Simulation summary

Within HSE06, AgGaGeSe4 [#82] (on the lattice of AgGaSiSe4) is found to have a theoretical Eg (direct) of 2.285 eV. When unstrained Ag0.5Ga0.5Ge0.5Se2 (alloy, I-42d) is measured, the band gap is 1.86 eV.

CaCu2GaGe [#107] was studied in PBEsol, where its mean atomic volume equals 17.1 Å³/atom.